Computed values

SbAsP$_6$ in R3 | PET-OMAD-S (machine-learned potential) (remark: without LO-TO splitting) | top optical phonon: 369 cm-1
Ga$_5$AlN$_6$ in Cmmm, +2% biaxial strain in the (001) plane | HISS | computed smallest direct gap: 2.850 eV
Gd$_2$Ni$_2$GeSi in P$\bar{6}$m2 | PET-OMat-S (machine-learned potential) | lowest optical phonon at the zone centre (negative if imaginary): 44.18 cm⁻¹
WMo$_5$ in C2/m | HSE06 | density of states within about 0.2 eV of the Fermi level: 0.422 states/eV per atom
ordered Hf$_{0.5}$Ti$_{0.5}$O$_3$ in Pm | r2SCAN+D3(BJ) | lowest optical phonon at the zone centre (negative if imaginary): 140.8 cm⁻¹
Mg$_2$HgZn$_5$Te$_8$ in P3m1 | PET-OMat-S+D3(BJ) (machine-learned potential) | elastic constant C44: 13.52 GPa | Poisson's ratio (Hill average): 0.332 | longitudinal speed of sound in a polycrystal: 3.445 km/s | transverse speed of sound in a polycrystal: 1.728 km/s | elastic Debye temperature: 185.3 K
4H-ZnS, -0.8% uniaxial strain along [0001] | Stillinger-Weber (force field) | volume: 19.7 Å³/atom; vs measured: unstrained ZnS (4-layer polytype, P63mc): volume 19.81 Å³/atom (diffraction)
RbNa2BN2 in I4/mmm | MS1 | mean electron mass: 0.41 m_e
In$_3$AlPAs$_3$ in R3m | HSE06 | computed smallest direct gap: 1.050 eV
wurtzite ZnTe, -2.4% biaxial strain in the (10-10) plane | PET-MAD-S 1.6 (machine-learned potential) | volume: 27.7 Å³/atom; vs measured: unstrained ZnTe (P63mc): volume 27.59 Å³/atom (diffraction)
CsNa$_2$InCl$_6$ in R3 | B3PW91 | computed band gap: 5.34 eV
Sc$_4$PSe$_3$ in Pm$\bar{3}$m, -2% biaxial strain in the (111) plane | r2SCAN | lowest optical phonon at the zone centre (negative if imaginary): 81.68 cm⁻¹
Cs$_2$HgI in Cmcm | HSE06 | volume: 59.2 Å³/atom
TiPtS2Te2 in P3m1 | rVV10 | energy of formation: -0.77 eV/atom
Hf$_2$WAl$_3$ in R$\bar{3}$m, +3% uniaxial strain along [0001] | HSE06 | computed band gap: 0.00 eV
MgZnCd$_2$Te$_4$ in Pm | HSE06 | computed band gap: 1.94 eV